| Formula | Symmetry | System | Method | Remark | Highest Γ-point phonon frequency [1/cm] | measured |
|---|---|---|---|---|---|---|
| ZrTaTi2Ge2Si6 | C2, No. 5 | - | PET-OMat-S (machine-learned potential) | without LO-TO splitting | 379 | - |
| hexagonal-diamond Ge | P6_3/mmc, No. 194 | - | r2SCAN meta-GGA | without LO-TO splitting | 300 | highest zone-centre phonon = 299 cm⁻¹ (4-layer polytype, powder, Raman) |
| SnCdS2 | P4/mmm, No. 123 | - | PET-OMAD-S (machine-learned potential) | without LO-TO splitting | 195 | - |
| SiO2 | Fd-3m, No. 227 | - | Tersoff (force field) | without LO-TO splitting | 1238 | SiO2 (rutile (stishovite), P42/mnm): highest zone-centre phonon = 967 cm⁻¹ (Raman scattering) |
| tetradymite-type Sb2SeTe2 | - | uniaxially strained by +1.5% along [11-20] | SevenNet-0+D3(BJ) (machine-learned potential) | without LO-TO splitting | 175 | unstrained Sb2SeTe2 (rhombohedral tetradymite-type, R-3m): highest zone-centre phonon = 168 cm⁻¹ (300 K, polarised micro-Raman) |
| WS2 | - | sheet, -1% biaxial strain in its plane | GFN1-xTB (tight binding) | without LO-TO splitting | 456 | - |
| SnSiO4 | Cmmm, No. 65 | +2.4% (001) biaxial strain | DFT-LDA | without LO-TO splitting | 798 | - |
| Li2TiWF12 | R-3m, No. 166 | - | PET-MAD-S 1.6+D3(BJ) (machine-learned potential) | without LO-TO splitting | 767 | - |
| rock-salt NbC | Fm-3m | +0.8% biaxial strain in the (001) plane | SevenNet-0 (machine-learned potential) | without LO-TO splitting | 402 | unstrained NbC (Fm-3m): zone-centre TO phonon = 17 THz (zone-centre optical mode, TO and LO not distinguished) |
| Zr2AlBiTe2 | P-4m2, No. 115 | - | MACE-MPA-0 (machine-learned potential) | without LO-TO splitting | 233 | - |
| Ti3AuC | Pm-3m, No. 221 | - | DFT (PBE) | without LO-TO splitting | 678 | - |
| TlGaSeTe | Fmmm, No. 69 | - | PET-OMAD-S (machine-learned potential) | without LO-TO splitting | 244 | - |
| BaTi2HfO6 | P4/mmm, No. 123 | - | MACE-MPA-0 (machine-learned potential) | without LO-TO splitting | 777 | - |
| NiAs-type ScTe | P6_3/mmc, No. 194 | - | DFT (PBE) | without LO-TO splitting | 218 | - |
| Nb2PbS | Imm2 | - | SevenNet-0 (machine-learned potential) | without LO-TO splitting | 396 | - |
| Ga3PAs2 | I-4m2, No. 119 | - | r2SCAN meta-GGA | without LO-TO splitting | 355 | - |